Task: estimate the DFT (r2SCAN) result for ZnWO4 (P2/c) (-2.4% strain applied along the [001] axis) (remark: without LO-TO splitting).
Answer: top zone-centre optical mode 903 cm⁻¹
Experimentally, unstrained ZnWO4 (P2/c) has a highest zone-centre phonon of 906 cm⁻¹ (Raman spectroscopy).

Task: estimate the DFT (r2SCAN) result for MgNaAgSnS4 (I-4) (+1.6% strain applied along the [001] axis) (remark: without LO-TO splitting).
Answer: top zone-centre optical mode 348 cm⁻¹

Q: What does DFT (PBEsol) give for BaMgOPo (P6_3mc) ((0001) biaxial strain, ε∥ = +3%, ε⊥ = 0) (remark: without LO-TO splitting)?
A: The top zone-centre optical mode is 605 cm⁻¹.

Q: What does DFT (PBEsol) give for PbCdSSe (P63mc) (on the lattice of HgCdSSe) (remark: without LO-TO splitting)?
A: The top zone-centre optical mode is 336 cm⁻¹.

Task: estimate the PET-OMat-S (machine-learned potential) result for BaPtZn (P6_3/mmc) (+1% strain applied along the [11-20] axis) (remark: without LO-TO splitting).
Answer: top zone-centre optical mode 164 cm⁻¹

Task: estimate the hybrid DFT (HSE06) result for La2B3C (Imm2) (remark: without LO-TO splitting).
Answer: top zone-centre optical mode 756 cm⁻¹

Task: estimate the MACE-MPA-0 (machine-learned potential) result for Au2GeSb (R3m) (remark: without LO-TO splitting).
Answer: top zone-centre optical mode 120 cm⁻¹

Q: What does rVV10 give for InSbSeTe2 (C2/m) (on the lattice of BiSbSeTe2) (remark: without LO-TO splitting)?
A: The top zone-centre optical mode is 161 cm⁻¹.

Q: What does HISS give for WMoRu2 (Pmmm) (remark: without LO-TO splitting)?
A: The top zone-centre optical mode is 234 cm⁻¹.

Task: estimate the hybrid DFT (HSE06) result for Pb2Be4S3Se3 (P3m1) (remark: without LO-TO splitting).
Answer: top zone-centre optical mode 511 cm⁻¹

Task: estimate the r2SCAN+rVV10 result for HfTiS2Se2 (P3m1) (remark: without LO-TO splitting).
Answer: top zone-centre optical mode 340 cm⁻¹

Q: What does DFT (r2SCAN) give for KNa2CaH5 (Immm) (remark: without LO-TO splitting)?
A: The top zone-centre optical mode is 1455 cm⁻¹.

Task: estimate the DFT (PBEsol) result for Au3PSe4 (Pmn21) (remark: without LO-TO splitting).
Answer: top zone-centre optical mode 353 cm⁻¹

Q: What does PET-MAD-S 1.6 (machine-learned potential) give for Cd2Zn3O5 (Cm) (-1.2% uniaxial strain along [100]) (remark: without LO-TO splitting)?
A: The top zone-centre optical mode is 557 cm⁻¹.

Q: What does Tersoff (force field) give for Ge3Si5 (R3m) (-1.6% strain applied along the [0001] axis) (remark: without LO-TO splitting)?
A: The top zone-centre optical mode is 519 cm⁻¹.

Q: What does DFT (r2SCAN) give for stannite-type Cu2ZnSnS4 (+1.5% strain applied along the [100] axis) (remark: without LO-TO splitting)?
A: The top zone-centre optical mode is 347 cm⁻¹.
Experiment gives unstrained Cu2ZnSnS4 (I-4) a highest zone-centre phonon of 352 cm⁻¹ (single crystal, polarised Raman scattering).

Task: estimate the SevenNet-0 (machine-learned potential) result for AgPt7Ge2 (Cm) (remark: doubtful: it relaxed to a cell whose proportions differ from the given one's by over 8%; without LO-TO splitting).
Answer: top zone-centre optical mode 211 cm⁻¹

Task: estimate the rVV10 result for Mg2CaI6 (C2/m) (remark: without LO-TO splitting).
Answer: top zone-centre optical mode 232 cm⁻¹

Q: What does DFT (PBEsol) give for Be2ZnSe3 (Cc) ((001) biaxial strain, ε∥ = +3.6%, ε⊥ = 0) (remark: without LO-TO splitting)?
A: The top zone-centre optical mode is 496 cm⁻¹.

Task: estimate the DFT (r2SCAN) result for SnSi3 (P-3m1) (6 GPa) (remark: without LO-TO splitting).
Answer: top zone-centre optical mode 510 cm⁻¹

Q: What does DFT (r2SCAN) give for LaCuO3 (R-3c) (remark: without LO-TO splitting)?
A: The top zone-centre optical mode is 592 cm⁻¹.

Task: estimate the DFT (r2SCAN) result for Mg5SSe4 (Immm) (2 GPa) (remark: without LO-TO splitting).
Answer: top zone-centre optical mode 329 cm⁻¹

Q: What does DFT (r2SCAN) give for Sr2Ni2Si5Ge (Amm2) (6 GPa) (remark: without LO-TO splitting)?
A: The top zone-centre optical mode is 380 cm⁻¹.

Task: estimate the DFT (PBEsol) result for ZnHgS2 (P3m1) (remark: without LO-TO splitting).
Answer: top zone-centre optical mode 334 cm⁻¹

Q: What does DFT (r2SCAN) give for TiMnRu2 (P4/mmm) (remark: without LO-TO splitting)?
A: The top zone-centre optical mode is 278 cm⁻¹.

Q: What does DFT (PBEsol) give for Ag5Ge (C2/m) (remark: without LO-TO splitting)?
A: The top zone-centre optical mode is 168 cm⁻¹.

Q: What does PET-OMAD-S (machine-learned potential) give for MgNbGa2 (P4/mmm) (remark: without LO-TO splitting)?
A: The top zone-centre optical mode is 303 cm⁻¹.

Q: What does GAM give for SrCa2Se3 (P-3m1) (remark: without LO-TO splitting)?
A: The top zone-centre optical mode is 231 cm⁻¹.

Q: What does PET-OMAD-S (machine-learned potential) give for SrLa2Se4 (Fd-3m) (remark: without LO-TO splitting)?
A: The top zone-centre optical mode is 167 cm⁻¹.

Task: estimate the MACE-MPA-0 (machine-learned potential) result for SrPdP (I4_1md) (-1% strain applied along the [100] axis) (remark: without LO-TO splitting).
Answer: top zone-centre optical mode 250 cm⁻¹

Q: What does DFT (PBEsol) give for GaAlInB2N5 (Cm) (-1.6% biaxial strain in the (001) plane) (remark: without LO-TO splitting)?
A: The top zone-centre optical mode is 1017 cm⁻¹.

Task: estimate the rVV10 result for Zr2SnS2Se4 (P3m1) (lattice fixed to that of Zr2TiS2Se4) (remark: without LO-TO splitting).
Answer: top zone-centre optical mode 319 cm⁻¹